formula  symmetry  case  theory  remark  result  experimental value
stannite Cu2CdGeSe4  I-42m, no. 121  -1.5% equibiaxial strain in (100)  HSE06  -  calculated band gap 0.93 eV  Cu2CdGeSe4 (I-42m): optical gap = 1.2 eV (taken as a direct gap, at 300 K, from a Tauc plot of absorption, on a single crystal)
NaYbSe2  P63/mmc  -  r2SCAN  4f levels left out  calculated smallest direct gap 2.986 eV  -
Co4RhNiAl6  Imm2, no. 44  -  PET-OMat-S (machine-learned potential)  -  volume 12.0 Å³/atom  -
Co3Ni4Pt  P2/m, no. 10  -  PET-OMat-S (machine-learned potential)  -  lowest optical phonon at the zone centre (negative if imaginary) 121.7 cm⁻¹  -
ZrTl6  Fm-3m, no. 225  -  HSE06  doubtful  density of states within about 0.2 eV of the Fermi level 0.501 states/eV per atom  -
Al3PAs2  Immm, no. 71  -  LDA  -  formation energy -0.31 eV/atom  -
MnNiCl6  P-31m, no. 162  -  HSE06  -  magnetic moment 0.62 μB/atom  -
Na2Sc2As2O  I4/mmm, no. 139  ε_[001] = +2.4%, uniaxial  r2SCAN  -  volume 20.3 Å³/atom  -
GaBN2  P-6m2, no. 187  -  GW (G0W0@HSE06)  -  calculated smallest direct gap 3.665 eV  -
wurtzite ZnTe  P63mc, no. 186  -  LDA  -  hole mass (harmonic mean over directions) 0.228 m_e  ZnTe (F-43m): hole mass = 0.65 m_e (298 K)
Mo2Re2FeCoGa2  P-4m2, no. 115  -  PBEsol  -  density of states within about 0.2 eV of the Fermi level 0.703 states/eV per atom; spin polarisation near the Fermi level 9.97 %; largest spin moment on one atom 0.163 μB  -
Mn2SeTe  Pmmn  +3% biaxial strain in the (001) plane  PET-OMat-S (machine-learned potential)  not the ground state  energy relative to the unstrained cell 9.534 meV/atom; mean in-plane stress, positive in tension 2.269 GPa  -
Sc2PdSb3  P-4m2  -  r2SCAN  -  formation energy -0.68 eV/atom  -
ordered PbSn0.5Si0.5P2  I-4, no. 82  -  HSE06  -  volume 24.8 Å³/atom  -
CrN2  P-6m2, no. 187  -  r2SCAN  -  shear modulus (Hill average) 246.8 GPa; Young's modulus (Hill average) 600.0 GPa; elastic constant C11 549.2 GPa; elastic constant C12 175.6 GPa; elastic constant C13 165.7 GPa  -
Mg2InN  R-3m, no. 166  -  HSE06  -  elastic constant C13 13.56 GPa; elastic constant C33 111.8 GPa; elastic constant C44 12.79 GPa; Poisson's ratio (Hill average) 0.274; longitudinal speed of sound in a polycrystal 5.088 km/s; transverse speed of sound in a polycrystal 2.839 km/s  -